First-principles data

| Crystal | Space group | System | lab value | Functional | Result |
|---|---|---|---|---|---|
| η-W3Co3N | - | double counting: fixed, kelvin: 600 | - | r2SCAN+DMFT at 600 K with a fixed double counting | magnetic-ion contribution to the states at the poorer edge of the DMFT gap (0 if there is no gap or a wide band sets it) 0.00 % |
| Sr3B2S6 | C2/c | (10-1) facet | - | DFT (r2SCAN) | surface formation energy 0.38 J/m² |
| MnFeGa | P63/mmc | - | - | DFT (r2SCAN) | magnetic moment 2.00 Bohr magnetons per atom |
| YSc2N3 | P-3m1 | - | - | hybrid DFT (HSE06) | calculated band gap 0.90 eV |
| antifluorite Na2S | Fm-3m | - | bulk modulus = 49.4 GPa (antifluorite, isothermal, literature value used as model input) | r2SCAN+rVV10 | compression modulus 32 GPa |
| Ba6Ni5O15 | R32 | - | - | r2SCAN+U | volume 13.9 Å^3/atom |
| Si2C6H18S | C2/c | - | volume = 10.43 Å³/atom (100 K, diffraction) | DFT (r2SCAN) | volume 10.9 Å^3/atom |
| Cu4TiS4 | I-42m | - | - | DFT (r2SCAN) | ΔEf -0.73 eV per atom |